DFT results

Br4CsTb [P-1] / r²SCAN+rVV10 / density ρ 4.89 g/cc / signed distance to the hull of all other phases (positive above) 32 meV per atom
CdFeMg30O32 [P4/mmm] / r²SCAN+U / formation energy from the elements -2.93 eV per atom
O7Po2Y2 [Fd-3m], (110) facet / r2SCAN (remark: perhaps lowered by a distortion) / surface formation energy 0.68 J m-2
Mn2Ga2S5 [P-3m1] / r²SCAN+rVV10 / compression modulus 47 GPa
Hf11N16W [P-4] / HSE06 / density ρ 13.05 g/cc / signed distance to the hull of all other phases (positive above) 161 meV per atom
La4N4OY [C2/m] / PBEsol / volume 17.0 Å³ per atom
O9Os2Rb2 [P1] / r2SCAN / density ρ 5.08 g/cc / signed distance to the hull of all other phases (positive above) -11 meV per atom / cohesive energy 4.62 eV per atom
LaNiO3 [Pbcm] / r2SCAN / magnetic moment per atom 0.00 μB/atom
C5Ir2Ti6 [R-3m] / r2SCAN / shear modulus of elasticity 149 GPa / Young's modulus 373 GPa
InSCl [R3m] / r²SCAN+rVV10 / density ρ 4.11 g/cc / signed distance to the hull of all other phases (positive above) 18 meV per atom / cohesive energy 3.41 eV per atom
AgS16TlZn14 [Cm], (21-2) facet / r2SCAN / surface formation energy 0.52 J m-2
Ge23N32Te [R-3m], no spin / r²SCANh / formation energy from the elements 0.04 eV per atom
Li3Zn2In3Se4S4 [P21/m] / r²SCAN+rVV10 / shear modulus of elasticity 17 GPa / Young's modulus 45 GPa
CsRh5IrAl4Te2 [Pmmm] / r2SCAN / density ρ 8.10 g/cc / signed distance to the hull of all other phases (positive above) 24 meV per atom / cohesive energy 5.07 eV per atom / density of states at the Fermi level 0.33 per eV per atom
GeHf3Si5 [Cmcm], (021) facet / r2SCAN / workfunction 4.81 eV
BaBiPt [F-43m], (210) facet / r²SCAN+rVV10 (remark: perhaps lowered by a distortion) / surface formation energy 0.32 J m-2
AsGa, gap: G0W0, wavelength: 589, thickness: 500 / r²SCAN with independent particles and G0W0's gap / polarization anisotropy of the absorption onset 0.00 eV / optical absorption coefficient α at 589 nm 4.21 per μm / photovoltaic efficiency limit for an absorber thickness of 500 nm 29.6 % / electronic contribution to the relative permittivity at the independent-particle level 10.40; vs measured: electronic permittivity = 11
Ca7Mg10Al16Te40 [R3] / r2SCAN / shear modulus of elasticity 16 GPa / Young's modulus 39 GPa
MnPtCd [Imm2] / r2SCAN / density ρ 12.10 g/cc / signed distance to the hull of all other phases (positive above) 98 meV per atom / cohesive energy 3.73 eV per atom / density of states at the Fermi level 0.28 per eV per atom
NbScSi2 [P2_1/m] / r2SCAN / volume 16.3 Å³ per atom
AcB3O6 [C2/c] / r2SCAN / average surface energy of the equilibrium crystal shape 0.67 J m-2 / Wulff area fraction of the main facet family 31 % / flatness of the equilibrium crystal habit 1.24 / equilibrium crystal shape (ECS) elongation 1.44 / equilibrium crystal shape (ECS) sphericity Ψ 0.85 / formation energy of a 5 nm nanoparticle -2.921 eV per atom
AgLiS3Si [C222_1] / HSE06 / calculated minimum direct energy gap 3.30 eV
C3F4 [Pbcn], (110) facet / r²SCAN+rVV10 / surface formation energy 0.16 J m-2
IrZr [Pmma], (110) facet / r2SCAN / workfunction 3.99 eV
red P2Zn, carriers: holes / HSE06 with spin-orbit coupling where it matters, averaged at 300 K / ⟨mh*⟩ (HSE06) 0.62 m0; vs measured: P2Zn (P21/c): hole mass = 4.27 m_e (along a, exciton reflectivity and transmission spectra)
PdSe2Zn [P4_2/mmc] / HSE06 / calculated minimum direct energy gap 1.91 eV / calculated SOC-corrected band gap 0.82 eV
ordered In0.25Al0.75Sb [Pmn2_1] / r²SCAN+rVV10 / density ρ 4.66 g/cc / signed distance to the hull of all other phases (positive above) 6 meV per atom / cohesive energy 3.36 eV per atom
Zr9GeTe15 [P3m1] / r2SCAN / formation energy from the elements -0.98 eV per atom
SnTe27Zn26 [Cm] / r²SCAN+rVV10 / calculated band gap 1.66 eV
Cd8Mn4Ni9 [P4/m] / r2SCAN / magnetic moment per atom 0.93 μB/atom
Ca9Y2O12 [C2/m] / HSE06 / high-frequency dielectric constant ε∞ 3.32 / minimum optical phonon frequency at q = 0 96 cm^-1 / highest zone-centre phonon wavenumber with the longitudinal-optical (LO) correction 586 cm^-1
BeCN2 [Pnma] / r2SCAN / volume 9.5 Å³ per atom